DFT results

Compound  Symmetry  Case  Functional  Work function [eV]  observed
rock-salt hafnium mononitride(110) slab  -  thickness t = 4.8 Å  GGA-PBE  3.76  HfN (Fm-3m): work function = 3.7 eV
VMoN2  P-6m2  (11-20) surface, 4.2 Å film  GGA-PBEsol  4.01  -
tetragonal CuRu2Ti(110) slab  P4/mmm  thickness t = 4.3 Å  GGA-PBE  3.72  -
face-centered cubic gold(111) slab  -  thickness t = 16.5 Å  GGA-PBEsol  5.20  work function = 5.503 eV (fcc, (111) face, 30 K, laser ARPES)
hexagonal PtSrAs(11-20) slab  P6_3/mmc  thickness t = 6.4 Å  GGA-PBE  3.61  -
MoPt2-type Pt2V(110) slab  -  thickness t = 8.9 Å  GGA-PBE  5.11  -
W2Co2BAs  Pmn21  (100) surface, 6.8 Å film  GGA-PBEsol  4.80  -
orthorhombic ordered NiGe0.5Si0.5(010) slab  Pmc2_1  thickness t = 11.2 Å  GGA-PBE  4.39  -
C49-titanium disilicide(001) slab  -  thickness t = 8.9 Å  GGA-PBEsol  4.54  TiSi2 (Fddd): work function = 3.95 eV
tetragonal tungsten digermanide(100) slab  I4/mmm  thickness t = 11.6 Å  r²SCAN  4.88  -
orthorhombic ordered W0.5Mo1.5N(010) slab  Imm2  thickness t = 4.2 Å  GGA-PBE  3.81  -
orthorhombic palladium monosilicide(010) slab  -  thickness t = 5.2 Å  r²SCAN  4.62  -
monoclinic Ga4Ni3(110) slab  C2/m  thickness t = 10.9 Å  vdW-DF-C09  4.22  -
rhombohedral In4AuPt(11-20) slab  R-3m  thickness t = 9.3 Å  r²SCAN  4.40  -
tetragonal Ag2BaAs2(100) slab  I4/mmm  thickness t = 6.7 Å  GGA-PBE  3.21  -
B2 CoGa(110) slab  Pm-3m  thickness t = 12.2 Å  WC  4.94  -
calcium magnesium silicide  -  (010) slab, approx. thickness 9 Å, Li instead of the outermost Mg  r2SCAN+rVV10  3.49  -
rhombohedral ordered Hf0.5Zr0.5Se2(11-20) slab  R-3m  thickness t = 7.4 Å  GGA-PBEsol  4.85  -
tetragonal TaHfB2(110) slab  P4/mmm  thickness t = 4.7 Å  r²SCAN  4.89  -
L12 PtFe3(111) slab  Pm-3m  thickness t = 6.5 Å  GGA-PBE  4.81  -
orthorhombic PtHfSi(110) slab  Pnma  thickness t = 5.0 Å  GGA-PBEsol  4.42  -
WN  P63mc  (10-10) surface, 5.0 Å film  GGA-PBE  4.98  WN (phase not stated): work function = 5 eV (capacitor top electrode material)
tetragonal Al4CuRh(100) slab  I422  thickness t = 6.0 Å  GGA-PBE  4.30  -
AlTh2  -  (101) slab, approx. thickness 11 Å, Y instead of the outermost Th  GGA-PBEsol  3.22  -